Calculated properties

Q: What does r2SCAN give for W2NbTaC2N2 (space group Pmm2) ((3,3) superlattice)?
A: The volume is 10.7 Å^3/atom.

Q: What does MACE-MPA-0+D3(BJ) (machine-learned potential) give for Li2SrTa2O7 (space group I4/mmm)?
A: The volume is 12.0 Å^3/atom.
When it is measured, the volume is 11.83 Å³/atom (diffraction).

Task: estimate the GFN1-xTB (tight binding) result for TiMoS4 (space group P-6m2) (remark: doubtful: it relaxed to a cell whose proportions differ from the given one's by over 8%).
Answer: volume 17.6 Å^3/atom

Task: estimate the PBE+D3(BJ) result for Mo2Se3Te (space group P3m1).
Answer: volume 20.8 Å^3/atom